How well do first-principles methods describe M'-type DyTaO4?

Volume: experiment: 12.36 Å³/atom (diffraction) | calculated: r2SCAN 12.2 Å³/atom; CHGNet 0.3.0 (machine-learned potential) 12.6 Å³/atom; HSE06 12.24 Å³/atom; r2SCAN0 12.05 Å³/atom; PBE 12.69 Å³/atom; PET-OMat-S (machine-learned potential) 12.57 Å³/atom
Electronic dielectric constant: experiment: 4.66 (M'-type fergusonite, P2/a, ceramic, 300 K, infrared reflectivity fit) | calculated: r2SCAN0 3.95; r2SCAN shifted to the HSE06 gap 4.16
Static dielectric constant: experiment: 19.9 (M'-type fergusonite, P2/a, ceramic, 300 K, infrared reflectivity fit) | calculated: r2SCAN0 14.6